DFT results

crystal & symmetry & system & expt. & method & remark & result \\
\hline
KBiTi₂O₆ & Fm-3m, cubic & at 8 GPa & - & revPBE & doubtful & reciprocal of the direction-averaged inverse hole effective mass 1.340 mₑ \\
SnSi3O8 & Cmmm & - & - & DFT (PBEsol) & - & lowest zone-centre optic mode frequency (negative when imaginary) 176.9 1/cm; mean high-frequency relative permittivity 3.752 \\
sodium aluminum hydride & P4₂/nmc, tetragonal & - & - & MACE-MPA-0 (machine-learned potential) & - & lowest zone-centre optic mode frequency (negative when imaginary) -405.8 1/cm \\
paraguanajuatite (bismuth(III) selenide) & - & - & volume 28.38 Å³/atom (diffraction) & PET-OMAD-S+D3(BJ) (machine-learned potential) & - & volume per atom 26.6 Å³/atom \\
InGaNSb & Pmm2, orthorhombic & - & - & PET-OMat-S (machine-learned potential) & - & lowest zone-centre optic mode frequency (negative when imaginary) 58.45 1/cm \\
LaLuO3 & P-3m1 & - & - & DFT (PBEsol) & - & ρ_calc 8.431 g/cm^3; avg. NN distance rNN 2.302 Å; lattice parameter a 3.744 Å; length of lattice vector c 11.74 Å; avg. NN distance at the Lu site (4 neighbors) 2.215 Å \\
delta-titanium nitride & - & -0.8% uniaxial strain along [111] & unstrained TiN (Fm-3m): volume 9.51 Å³/atom (diffraction) & DFT (PBE) & - & volume per atom 9.5 Å³/atom \\
NaVO₂ & C2/m, monoclinic & - & - & DFT (PBE) & - & net magnetization 0.50 μB/atom \\
Sn₂Si₄C₅Ge & P3m1, trigonal & - & - & DFT-LDA & doubtful: it includes the strain energy of another functional's geometry & formation enthalpy 0.18 eV atom⁻¹ \\
HfNbTi₂O₈ & C2/m, monoclinic & - & - & WC & doubtful & electronic density of states near the Fermi level (within about 0.4 eV) 0.333 states/eV per atom; spin polarisation near the Fermi level 33.86 % \\
Li₄Cd₂PbSn & R-3m, rhombohedral & - & - & DFT (PBEsol) & - & electronic density of states near the Fermi level (within about 0.2 eV) 0.331 states/eV per atom \\
InGaAsSb & Pmm2, orthorhombic & -1.2% biaxial strain in the (100) plane & - & PET-MAD-S 1.6 (machine-learned potential) & - & volume per atom 28.2 Å³/atom \\
rhodium monotelluride & Fm-3m, cubic & - & RhTe (P63/mmc): volume 19.51 Å³/atom (diffraction) & DFT (PBEsol) & - & volume per atom 19.6 Å³/atom \\
Si₃Ge₂Sn & P3m1, trigonal & - & - & DFT (PBE) & - & formation enthalpy 0.10 eV atom⁻¹ \\
sodium ferrite & R-3m, rhombohedral & +1.6% uniaxial strain along [0001] & - & r2SCAN meta-GGA & - & net magnetization 1.25 μB/atom \\
α-GeTe & R3m & - & - & HSE03 & - & calculated direct gap Eg,dir 1.100 eV \\
dhcp aluminum & - & +2% biaxial strain in the (0001) plane & - & DFT (PBE) & - & (0001) out-of-plane strain -1.391 % \\
HfZr₂TaN₄ & P3m1, trigonal & -1.5% biaxial strain in the (0001) plane & - & PET-OMAD-S (machine-learned potential) & - & volume per atom 11.1 Å³/atom \\
beta-tridymite SiO2 & P63/mmc & -1.2% biaxial strain in the (0001) plane & unstrained SiO2 (high tridymite, P63/mmc): a = 5.03, c = 8.22 Å (high-temperature form), density 2.2 g/cm³ (high-temperature form) & DFT (PBEsol) & - & lattice parameter a 5.196 Å; length of lattice vector c 8.661 Å; ρ_calc 1.971 g/cm^3; avg. NN distance rNN 1.601 Å; smallest first-neighbour distance of silicon 1.600 Å; longest Si bond length in the first coordination shell 1.609 Å \\
silicon carbide & P-6m2, hexagonal & started as WC type & SiC (phase not stated): formation enthalpy -15 kcal/mol (298 K) & rev-vdW-DF2 & - & formation enthalpy 1.04 eV atom⁻¹ \\
In₃Ga₅N₄As₄ & P3m1, trigonal & -0.75% uniaxial strain along [1-100] & - & PET-MAD-S 1.6 (machine-learned potential) & - & strain energy 0.281 meV per atom; σ_uniaxial (tensile > 0) -0.675 GPa \\
B20 NiSi & P213 & -1% uniaxial strain along [001] & unstrained NiSi (B31 (MnP type), Pnma): density 5.86 g/cm³ & DFT (PBE) & - & ρ_calc 6.259 g/cm^3; avg. NN distance rNN 2.364 Å; smallest first-neighbour distance of silicon 2.364 Å; longest Si bond length in the first coordination shell 2.455 Å; avg. transverse strain εT 0.433 % \\
Sr₄As₂O & I4/mmm, tetragonal & - & - & DFT (PBE) & - & lowest zone-centre optic mode frequency (negative when imaginary) 28.50 1/cm \\
Zn₂SSe & Ima2, orthorhombic & - & - & Stillinger-Weber (force field) & - & ΔE vs. R3m order -0.715 meV per atom \\